DFT results

With r2SCAN, we obtain for rhombohedral Hg$_7$Se$_5$Te$_2$ [R-3m, no. 166] (remark: without LO-TO splitting) a maximum zone-center phonon frequency (no LO-TO splitting) of 135 cm-1. Calculations on monoclinic yttrium digermanate (Y$_2$Ge$_2$O$_7$) [C2/m, no. 12] (+2% (001) biaxial strain) with PBEsol+SOC (remark: without LO-TO splitting) yield a maximum zone-center phonon frequency (no LO-TO splitting) of 912 cm-1. Calculations on rhombohedral H$_3$SBr [R3m, no. 160] (-1.5% [1-100] uniaxial strain) with HSE06+D3 (remark: without LO-TO splitting) yield a maximum zone-center phonon frequency (no LO-TO splitting) of 2252 cm-1. With r2SCAN, we obtain for cubic Pd$_3$Al [Pm-3m, no. 221] (remark: without LO-TO splitting) a maximum zone-center phonon frequency (no LO-TO splitting) of 232 cm-1. With PBEsol, we obtain for monoclinic CdCu$_2$GeTeSe$_3$ [Cm, no. 8] (remark: without LO-TO splitting) a maximum zone-center phonon frequency (no LO-TO splitting) of 251 cm-1. With HSE06+D3, we obtain for orthorhombic PNO$_2$F$_6$ [Cmmm, no. 65] (under 2 GPa) (remark: without LO-TO splitting) a maximum zone-center phonon frequency (no LO-TO splitting) of 2614 cm-1. Calculations on rhombohedral ordered Cd$_{0.6}$Zn$_{0.4}$S$_{0.8}$Te$_{0.2}$ [R3m, no. 160] with PBEsol (remark: without LO-TO splitting) yield a maximum zone-center phonon frequency (no LO-TO splitting) of 324 cm-1. Calculations on orthorhombic TiTaAl$_2$ [Cmmm, no. 65] with SevenNet-0 (machine-learned potential) (remark: without LO-TO splitting) yield a maximum zone-center phonon frequency (no LO-TO splitting) of 312 cm-1. Calculations on orthorhombic MgNiTh$_2$N$_4$ [Pmm2, no. 25] with PBEsol (remark: without LO-TO splitting) yield a maximum zone-center phonon frequency (no LO-TO splitting) of 611 cm-1. Calculations on tetragonal SrFe$_2$S$_4$ [I4/m, no. 87] (at the lattice parameters of BaFe$_2$S$_4$) with r2SCAN (remark: without LO-TO splitting) yield a maximum zone-center phonon frequency (no LO-TO splitting) of 401 cm-1. Calculations on cubic NiZrF$_6$ [Fm-3m, no. 225] (-0.75% (001) biaxial strain) with r2SCAN (remark: without LO-TO splitting) yield a maximum zone-center phonon frequency (no LO-TO splitting) of 682 cm-1. With HSE06, we obtain for tetragonal CaMgZn$_2$Al [I-4m2, no. 119] (ε$_{biax}$ = +1.5% in the (001) plane, all other strains zero) (remark: without LO-TO splitting) a maximum zone-center phonon frequency (no LO-TO splitting) of 249 cm-1. With PET-OMAD-S+D3(BJ) (machine-learned potential), we obtain for trigonal Mg$_2$Al$_2$Se$_3$Te$_2$ [P-3m1, no. 164] (remark: without LO-TO splitting) a maximum zone-center phonon frequency (no LO-TO splitting) of 468 cm-1. With PET-OMat-S+D3(BJ) (machine-learned potential), we obtain for cubic NaRbKSb [F-43m, no. 216] (remark: without LO-TO splitting) a maximum zone-center phonon frequency (no LO-TO splitting) of 122 cm-1. Calculations on CaLaLiS3 [C2/m] with PET-MAD-S 1.6 (machine-learned potential) (remark: without LO-TO splitting) yield a maximum zone-center phonon frequency (no LO-TO splitting) of 384 cm-1. Calculations on Ga2Al2N3P [Cmm2] with PET-OMat-S (machine-learned potential) (remark: without LO-TO splitting) yield a maximum zone-center phonon frequency (no LO-TO splitting) of 586 cm-1. Calculations on orthorhombic Ti$_2$VSi$_3$ [Amm2, no. 38] (ε$_{biax}$ = +1.6% in the (100) plane, all other strains zero) with r2SCAN (remark: without LO-TO splitting) yield a maximum zone-center phonon frequency (no LO-TO splitting) of 397 cm-1. Calculations on MgZnSSe [P-4m2] (+1% biaxial strain in the (001) plane) with r2SCAN (remark: without LO-TO splitting) yield a maximum zone-center phonon frequency (no LO-TO splitting) of 378 cm-1. Calculations on Ag2SrSnCl6 [R3] with PBEsol (remark: without LO-TO splitting) yield a maximum zone-center phonon frequency (no LO-TO splitting) of 219 cm-1. Calculations on trigonal ordered Rb$_{0.5}$K$_{0.5}$CuSe [P-3m1, no. 164] with PBEsol (remark: without LO-TO splitting) yield a maximum zone-center phonon frequency (no LO-TO splitting) of 195 cm-1. With PET-OMat-S (machine-learned potential), we obtain for Ti3Co2Ag3 [P-62m] (remark: without LO-TO splitting) a maximum zone-center phonon frequency (no LO-TO splitting) of 223 cm-1. With HSE06, we obtain for tetragonal sodium indate (NaInO$_2$) [I-42d, no. 122] (remark: doubtful: it relaxed to a cell whose proportions differ from the given one's by over 8%; without LO-TO splitting) a maximum zone-center phonon frequency (no LO-TO splitting) of 644 cm-1. Calculations on rhombohedral Mg$_3$Zr$_2$ [R-3m, no. 166] (+1% (0001) biaxial strain) with PBEsol (remark: without LO-TO splitting) yield a maximum zone-center phonon frequency (no LO-TO splitting) of 246 cm-1. Calculations on B2 PdAl [Pm-3m, no. 221] (strained +1.12% in shear between [110] and [001]) with HSEsol (remark: without LO-TO splitting) yield a maximum zone-center phonon frequency (no LO-TO splitting) of 246 cm-1. With r2SCAN, we obtain for monoclinic K$_2$SbBr$_5$ [C2, no. 5] (remark: without LO-TO splitting) a maximum zone-center phonon frequency (no LO-TO splitting) of 190 cm-1. Calculations on monoclinic ordered Ga$_{0.5}$Al$_{0.5}$P$_{0.75}$Sb$_{0.25}$ [C2, no. 5] with SG4 (remark: without LO-TO splitting) yield a maximum zone-center phonon frequency (no LO-TO splitting) of 435 cm-1. Calculations on hexagonal Re$_2$MoS$_4$Se$_2$ [P-6m2, no. 187] with r2SCAN+D3(BJ) (remark: doubtful; without LO-TO splitting) yield a maximum zone-center phonon frequency (no LO-TO splitting) of 383 cm-1. With PBEsol, we obtain for orthorhombic Au$_2$GeSe$_3$ [Imm2, no. 44] (remark: without LO-TO splitting) a maximum zone-center phonon frequency (no LO-TO splitting) of 244 cm-1. With PBEsol+D3, we obtain for zinc-blende CdTe [F-43m] (+1.6% uniaxial strain along [110]) (remark: without LO-TO splitting) a maximum zone-center phonon frequency (no LO-TO splitting) of 159 cm-1. Measurements on unstrained CdTe (F-43m) find a highest zone-centre phonon of 141 cm⁻¹ (Raman scattering). Calculations on tetragonal KAuSe$_2$ [P4/mbm, no. 127] (ε$_{biax}$ = -3% in the (100) plane, all other strains zero) with r2SCAN (remark: without LO-TO splitting) yield a maximum zone-center phonon frequency (no LO-TO splitting) of 234 cm-1. In experiments on unstrained KAuSe2 (P4/mbm), the highest zone-centre phonon is 231 cm⁻¹ (far-infrared absorption). With r2SCAN, we obtain for monoclinic Pb$_2$Sn$_3$HgS$_6$ [Cm, no. 8] (remark: without LO-TO splitting) a maximum zone-center phonon frequency (no LO-TO splitting) of 278 cm-1. With HSE06, we obtain for monoclinic Zr$_2$NiGe [P2$_1$/m, no. 11] (remark: without LO-TO splitting) a maximum zone-center phonon frequency (no LO-TO splitting) of 243 cm-1.